Simulation summary

ordered ZnTe0.25Se0.75 (P-43m) / Stillinger-Weber (force field) / G_Hill: 32.85 GPa / modulus of elasticity (Hill average): 85.57 GPa / C11: 106.3 GPa / C12: 55.05 GPa / C44: 38.78 GPa / Poisson's ratio (Voigt–Reuss–Hill average): 0.302
Cu3 In2 Li1 (P-3m1) / PW91 (remark: doubtful: it includes the strain energy of another functional's geometry) / ΔHf: 0.05 eV per atom
Al1 O2 Sb1 Se2 (Cmmm) / HSE03 / calculated electronic band gap: 0.00 eV
α-cristobalite SiO2 (P41212), -1.5% biaxial strain in the (001) plane / PBEsol / cell volume per atom: 14.4 Å³ per atom [lab value: unstrained SiO2 (P41212): volume 14.40 Å³/atom (338 K, diffraction)]
Co3 Ni3 Pd2 (Pm) / EAM (force field) / G_Hill: 56.04 GPa / modulus of elasticity (Hill average): 150.6 GPa / Poisson's ratio (Voigt–Reuss–Hill average): 0.343 / longitudinal sound speed in the polycrystalline material: 4.932 km/s / vt (polycrystal): 2.409 km/s / θD from elastic constants: 350.4 K
Al1 As2 Fe1 O6 (R3m) / HSE06 / calculated electronic band gap: 3.12 eV
Cr1 O3 Y1 (Pnma), -0.5% biaxial strain in the (001) plane / MACE-MPA-0 (machine-learned potential) (remark: not the ground state) / strain energy per atom: 0.573 meV per atom / average of the two in-plane principal stresses (tension taken as positive): -1.615 GPa
HfO2 (Pca21) / PBEsol / ΔHf: -3.67 eV per atom [lab value: HfO2 (monoclinic, P21/c): formation enthalpy -1144.7 kJ/mol, or -3.9547 eV/atom (298 K)]
Co2 O7 Rb2 Si2 (P-31m) / PBE+U / cell volume per atom: 12.3 Å³ per atom
Cd5 Hg1 Se6 (P3m1) / PET-OMat-S (machine-learned potential) / cell volume per atom: 30.1 Å³ per atom
In6GeS (P-6m2) / PBE / cell volume per atom: 31.4 Å³ per atom
H6 K1 La1 Zn1 (P3m1), +4.5% shear strain between [0001] and [1-100] / PBEsol+D3(BJ) / calculated minimum direct band gap: 1.485 eV
Zn6S5Se (P3m1), +1.5% biaxial strain in the (0001) plane / GLLB-SC / calculated minimum direct band gap: 2.898 eV
Cu1 O4 Sn3 (P4mm) / LDA (remark: doubtful: it includes the strain energy of another functional's geometry) / ΔHf: -1.25 eV per atom
Ba1 Mn2 O9 Ti2 (Pmmn) / PBE+U / ΔHf: -2.77 eV per atom
chalcopyrite ZnSnAs2 / r²SCAN (remark: doubtful: it includes the strain energy of another functional's geometry) / ΔHf: -0.27 eV per atom [lab value: formation enthalpy -58.6 kJ/mol]
ordered Cs0.5Rb2.5AuGe4 (Pmm2), -2.4% biaxial strain in the (001) plane / PBEsol / cell volume per atom: 31.3 Å³ per atom
cubic BaTiO3, -3.6% uniaxial strain along [110] / PBEsol / calculated minimum direct band gap: 1.640 eV [lab value: unstrained BaTiO3 (Pm-3m): band gap 3.41 eV (thermal gap from high-temperature equilibrium conductivity (above 600 C), conductivity minimum vs PO2)]
CdCo2GeO5 (P4/nmm) / r²SCAN / largest single-site spin moment (m_max): 2.690 μB
In2TeS (Ima2) / r²SCAN / unit-cell parameter a: 6.850 Å / b-axis length: 8.381 Å / unit-cell parameter c: 8.318 Å / D_calc: 5.415 g/cm3 / average nearest-neighbor distance ⟨dNN⟩: 2.811 Å / minimum first-shell coordination distance d_min of S: 2.497 Å
Ag3 Cs1 O2 (P-3m1), -0.8% biaxial strain in the (0001) plane / PET-OMat-S (machine-learned potential) / strain energy per atom: 0.541 meV per atom / average of the two in-plane principal stresses (tension taken as positive): -0.397 GPa
As1 Ga1 (Pa-3), on the lattice of InAs / GFN1-xTB (tight binding) / longitudinal sound speed in the polycrystalline material: 3.741 km/s / vt (polycrystal): 2.243 km/s / θD from elastic constants: 255.9 K [lab value: unstrained As1 Ga1 (F-43m): longitudinal speed of sound 5.24 km/s, transverse speed of sound 3.35 km/s (single crystal, 300 K, piezoelectrically active shear mode); unstrained As1 Ga1 (cubic, F-43m): Debye temperature 344 K]
Hf1 S1 Te1 (R3m) / LDA / mean density of states in a window of roughly ±0.2 eV centred on EF: 0.389 states/eV per atom / Fermi velocity averaged over the Fermi surface: 2.095 10⁵ m/s
Ge2BiSb3Te8 (Cm), at 3 GPa / MACE-MPA-0 (machine-learned potential) / cell volume per atom: 28.9 Å³ per atom